Calculated properties

| Formula | Space group | System | observed | Method | Remark | Result |
|---|---|---|---|---|---|---|
| HfIrIn5 | No. 123 | - | - | HSE | - | formation energy from the elements -0.22 eV/atom |
| WMoPAs3 | No. 8 | - | - | PET-OMat-S (machine-learned potential) | without LO-TO splitting | top zone-centre optical mode 362 1/cm |
| MnPt2Se6 | C2/m | spins ferromagnetic | - | TASK | - | net magnetic moment μ 0.33 Bohr magnetons per atom |
| MgCdZnPbS4 | No. 82 | - | - | HSE | - | theoretical density 4.409 g cm⁻³; average nearest-neighbour interatomic distance 2.459 angstrom; lattice parameter along the a axis 5.990 angstrom; c lattice constant 11.29 angstrom; average distance from the Pb site to its 4 nearest neighbors 2.830 angstrom |
| Cu4Ag3Sn3 | P3m1 | -4.5% biaxial strain in the (0001) plane, other dimensions held | - | MS-PBEl | - | near-Fermi-level density of states (DOS, window half-width ≈ 0.2 eV) 0.345 states/eV per atom |
| LiO2Br | No. 138 | under biaxial strain of -1.2% in the (001) plane | - | MACE-MPA-0+D3(BJ) (machine-learned potential) | - | cell volume per atom 13.6 Å³/atom |
| Zr2TaCu3 | No. 123 | - | - | optPBE-vdW | - | near-Fermi-level density of states (DOS, window half-width ≈ 0.2 eV) 0.979 states/eV per atom |
| Ta4Pd3Au | No. 6 | under biaxial strain of +1% in the (100) plane | - | HSE | - | cell volume per atom 16.9 Å³/atom |
| Ni5GeAs | No. 123 | - | - | OFR2 | - | near-Fermi-level density of states (DOS, window half-width ≈ 0.2 eV) 0.606 states/eV per atom |
| SrFe2Se4 | No. 87 | +2.4% (001) biaxial strain, out-of-plane dimension fixed | - | PBEsol+DMFT | - | largest persistent d-electron local moment in the paramagnet 1.189 μ_B; maximum equal-time d-shell moment 2.126 μ_B; quasiparticle mass enhancement factor m*/mb 2.491 |
| KGaOS | No. 25 | - | - | GGA-PBEsol | - | near-Fermi-level density of states (DOS, window half-width ≈ 0.2 eV) 0.080 states/eV per atom |
| SrCuSi | P63/mmc | - | - | r²SCAN+SOC | - | near-Fermi-level density of states (DOS, window half-width ≈ 0.2 eV) 0.639 states/eV per atom |
| borazine (BNH2) | - | P = 2 GPa | BNH2 (P43212) at ambient pressure: highest zone-centre phonon 3442 cm⁻¹ (105 K, ATR infrared spectroscopy) | rVV10 | without LO-TO splitting | top zone-centre optical mode 3475 1/cm |
| perovskite SrBiO3 | - | +2.25% shear deformation between [100] and [010] | - | GGA-PBEsol | - | strain-induced change in total energy 1.491 meV per atom; shear stress 1.374 GPa |
| Ti4O5 | I4/m | -2% biaxial strain in the (001) plane | - | r²SCAN | doubtful | near-Fermi-level density of states (DOS, window half-width ≈ 0.2 eV) 0.373 states/eV per atom; strain-induced change in total energy 13.20 meV per atom |
| Ag2CdSnSe3Te | No. 8 | - | - | HSE | - | average electron effective mass 0.09 m0 |